DFT results

Calculations on C$_{18}$H$_{10}$F$_2$N$_2$Se$_4$ (P$\bar{1}$, No. 2) with r2SCAN+D3(BJ) yield a density of 2.479 g/cm³, a mean distance to the nearest neighbour of 1.261 Å, a lattice constant a of 4.355 Å, a lattice constant b of 7.536 Å, a lattice constant c of 12.91 Å and a mean distance from the Se site to its first shell of neighbours of 1.900 Å.

Measurements on YFe2 (Fd-3m) find a = 7.363 Å. Calculations on YFe2 (Fd-3m) with DFT (PBEsol) yield a density of 7.386 g/cm³, a mean distance to the nearest neighbour of 2.662 Å, a lattice constant a of 7.119 Å and a mean distance from the Y site to its 16 nearest neighbours of 2.984 Å.

Calculations on ordered Cd$_{0.2}$Hg$_{0.4}$Zn$_{0.4}$Se (R3m, No. 160) with r2SCAN meta-GGA yield a density of 6.492 g/cm³, a mean distance to the nearest neighbour of 2.551 Å, a lattice constant a of 4.198 Å, a lattice constant c of 52.25 Å and a mean distance from the Se site to its 4 nearest neighbours of 2.588 Å.

In experiments on TiTe2 (P-3m1), the density is 6.24 g/cm³. With r2SCAN+D3(BJ), we obtain for TiTe2 (P63/mmc) a density of 6.031 g/cm³, a mean distance to the nearest neighbour of 2.786 Å, a lattice constant a of 3.749 Å, a lattice constant c of 13.71 Å and a shortest distance from Ti to another atom of 2.786 Å.

When Te (hexagonal-rhombohedral, P3121) is measured, the density is 6.24 g/cm³ (293 K). Calculations on Te (tellurium) (P4$_1$, No. 76) with rev-vdW-DF2 yield a density of 6.321 g/cm³, a mean distance to the nearest neighbour of 2.860 Å, a lattice constant c of 7.256 Å and a mean distance from the Te site to its 2 nearest neighbours of 2.860 Å.

With DFT (PBEsol), we obtain for Fe$_2$NiZnP (P4/mmm, No. 123) (remark: not the ground state) a density of 6.412 g/cm³, a mean distance to the nearest neighbour of 2.219 Å, a lattice constant a of 4.111 Å, a lattice constant c of 4.086 Å and a mean distance from the P site to its 6 nearest neighbours of 2.052 Å.

Calculations on Ca$_3$Sc$_2$O$_6$ (I4/mmm, No. 139) with HSE06 hybrid DFT yield a density of 3.348 g/cm³, a mean distance to the nearest neighbour of 2.074 Å, a lattice constant a of 3.993 Å, a lattice constant c of 19.05 Å and a mean distance from the Ca site to its first shell of neighbours of 2.452 Å.

With HSE06 hybrid DFT, we obtain for HfGe3O8 (Cc) a density of 7.370 g/cm³, a mean distance to the nearest neighbour of 1.858 Å, a lattice constant a of 8.998 Å, a lattice constant b of 9.768 Å, a lattice constant c of 7.008 Å and a β of the conventional cell of 129.9 °.

As measured, TeBr4 (monoclinic, C2/c) has a density of 4.31 g/cm³ (288 K). With r2SCAN+D3(BJ), we obtain for TeBr$_4$ (tellurium(IV) bromide) (I4$_1$/amd, No. 141) a density of 4.328 g/cm³, a mean distance to the nearest neighbour of 2.627 Å, a lattice constant a of 15.75 Å, a lattice constant c of 11.06 Å and a mean distance from the Br site to its first shell of neighbours of 2.784 Å.

Calculations on Ag$_6$SbPS$_6$ (R3, No. 146) with DFT (PBEsol) yield a density of 5.652 g/cm³, a mean distance to the nearest neighbour of 2.357 Å, a lattice constant a of 10.76 Å, a lattice constant c of 8.723 Å and a mean distance from the Sb site to its 3 nearest neighbours of 2.486 Å.

With r2SCAN meta-GGA, we obtain for SrTiPb$_2$O$_6$ (P4mm, No. 99) a density of 7.576 g/cm³, a mean distance to the nearest neighbour of 2.102 Å, a lattice constant a of 3.972 Å, a lattice constant c of 8.972 Å and a mean distance from the Sr site to its 12 nearest neighbours of 2.868 Å.

Calculations on NbW4CrN6 (P-6m2) (spins alternating (10-10) planes) with r2SCAN meta-GGA yield a density of 12.95 g/cm³ and a mean distance to the nearest neighbour of 2.141 Å.

Measurements on Cl2 (solid, Cmce) find a density of 2.038 g/cm³ (solid at melting point). With rev-vdW-DF2, we obtain for Cl (P21/c) a density of 2.220 g/cm³, a mean distance to the nearest neighbour of 2.058 Å, a lattice constant a of 3.911 Å, a lattice constant b of 3.990 Å, a lattice constant c of 7.695 Å and a β of the conventional cell of 118.0 °.

Calculations on ErPtO$_2$ (R$\bar{3}$m, No. 166) with DFT (PBEsol) yield a density of 10.95 g/cm³, a mean distance to the nearest neighbour of 2.033 Å, a lattice constant a of 3.388 Å, a lattice constant c of 18.04 Å and a mean distance from the Pt site to its 2 nearest neighbours of 1.974 Å.

Calculations on ScZr4Tl5 (P4/mmm) with DFT (PBEsol) yield a density of 10.88 g/cm³, a mean distance to the nearest neighbour of 3.106 Å, a lattice constant a of 3.194 Å, a lattice constant c of 21.41 Å and a mean distance from the Zr site to its 12 nearest neighbours of 3.142 Å.

Calculations on Mo$_3$Pt$_5$ (P4/mmm, No. 123) with r2SCAN meta-GGA yield a density of 17.25 g/cm³, a mean distance to the nearest neighbour of 2.728 Å, a lattice constant a of 2.745 Å, a lattice constant c of 16.13 Å and a mean distance from the Mo site to its 12 nearest neighbours of 2.756 Å.

Calculations on Hf$_2$TiCrN$_4$ (P2/m, No. 10) with r2SCAN meta-GGA yield a density of 10.21 g/cm³ and a mean distance to the nearest neighbour of 2.166 Å.

Calculations on TlInF$_6$ (R$\bar{3}$, No. 148) with DFT (PBEsol) yield a density of 5.752 g/cm³, a mean distance to the nearest neighbour of 2.094 Å, a lattice constant a of 5.396 Å, a lattice constant c of 14.88 Å and a mean distance from the In site to its 6 nearest neighbours of 2.083 Å.

Calculations on VMo$_3$SSe$_7$ (Pm, No. 6) with r2SCAN+D3(BJ) yield a density of 6.406 g/cm³, a mean distance to the nearest neighbour of 2.472 Å, a lattice constant a of 5.698 Å, a lattice constant b of 3.287 Å, a lattice constant c of 12.78 Å and a β of the conventional cell of 90.27 °.

Calculations on Sn7S5Se2 (C2/m) with DFT (PBEsol) yield a density of 5.585 g/cm³, a mean distance to the nearest neighbour of 2.884 Å, a lattice constant a of 17.89 Å, a lattice constant b of 4.107 Å, a lattice constant c of 10.03 Å and a β of the conventional cell of 112.0 °.

With DFT (PBEsol), we obtain for Ba$_2$OsAs$_2$ (I4/mmm, No. 139) a density of 6.708 g/cm³, a mean distance to the nearest neighbour of 2.673 Å, a lattice constant a of 4.581 Å, a lattice constant c of 14.50 Å and a mean distance from the As site to its first shell of neighbours of 2.308 Å.

With DFT (PBEsol), we obtain for NiPd$_3$ (P4/nmm, No. 129) a density of 11.58 g/cm³, a mean distance to the nearest neighbour of 2.596 Å, a lattice constant a of 2.704 Å, a lattice constant c of 14.83 Å and a mean distance from the Pd site to its first shell of neighbours of 2.731 Å.

With HSE06 hybrid DFT, we obtain for AgAlPbS$_4$ (C2, No. 5) a density of 4.486 g/cm³, a mean distance to the nearest neighbour of 2.330 Å, a lattice constant a of 7.945 Å, a lattice constant b of 11.12 Å, a lattice constant c of 12.47 Å and a β of the conventional cell of 108.4 °.

Calculations on Sc$_3$Ga (Pm$\bar{3}$m, No. 221) with r2SCAN meta-GGA yield a density of 4.044 g/cm³, a mean distance to the nearest neighbour of 3.097 Å, a lattice constant a of 4.380 Å and a shortest distance from Ga to another atom of 3.097 Å.

With DFT (PBEsol), we obtain for Mn4Fe2GaGe (Pmmm) a density of 8.472 g/cm³, a mean distance to the nearest neighbour of 2.500 Å, a lattice constant a of 3.361 Å, a lattice constant b of 3.717 Å, a lattice constant c of 7.435 Å and a mean distance from the Ge site to its 12 nearest neighbours of 2.542 Å.

With DFT (PBEsol), we obtain for CdLa2MnO6 (R-3) a density of 7.056 g/cm³, a mean distance to the nearest neighbour of 2.025 Å, a lattice constant a of 5.767 Å, a lattice constant c of 13.26 Å and a mean distance from the Cd site to its 6 nearest neighbours of 2.246 Å.

With r2SCAN meta-GGA, we obtain for Cd5Mg2STe6 (Cm) a density of 5.043 g/cm³, a mean distance to the nearest neighbour of 2.725 Å, a lattice constant a of 15.05 Å, a lattice constant b of 4.558 Å, a lattice constant c of 13.58 Å and a β of the conventional cell of 95.38 °.

Calculations on Ti$_3$Mn$_2$Pd (P4/mmm, No. 123) with r2SCAN meta-GGA yield a density of 7.181 g/cm³, a mean distance to the nearest neighbour of 2.568 Å, a lattice constant a of 3.016 Å, a lattice constant c of 9.150 Å and a mean distance from the Ti site to its first shell of neighbours of 2.765 Å.

With r2SCAN meta-GGA, we obtain for Sr$_2$ZrPbO$_6$ (C2/m, No. 12) a density of 6.612 g/cm³, a mean distance to the nearest neighbour of 2.177 Å, a lattice constant a of 10.14 Å, a lattice constant b of 5.874 Å, a lattice constant c of 5.899 Å and a β of the conventional cell of 125.5 °.

Calculations on K$_2$CaPbBr$_6$ (Fm$\bar{3}$m, No. 225) with HSE06 hybrid DFT yield a density of 3.384 g/cm³, a mean distance to the nearest neighbour of 3.118 Å, a lattice constant a of 11.65 Å and a mean distance from the K site to its 12 nearest neighbours of 4.118 Å.

With r2SCAN+rVV10, we obtain for Ga3B4N4P3 (R3m) a density of 4.230 g/cm³, a mean distance to the nearest neighbour of 1.812 Å, a lattice constant a of 2.975 Å, a lattice constant c of 61.66 Å and a mean distance from the Ga site to its first shell of neighbours of 1.905 Å.

With r2SCAN meta-GGA, we obtain for Pt10AlGaAs2 (I4/mmm) a density of 16.61 g/cm³, a mean distance to the nearest neighbour of 2.600 Å, a lattice constant a of 5.590 Å, a lattice constant c of 14.06 Å and a mean distance from the Pt site to its first shell of neighbours of 2.770 Å.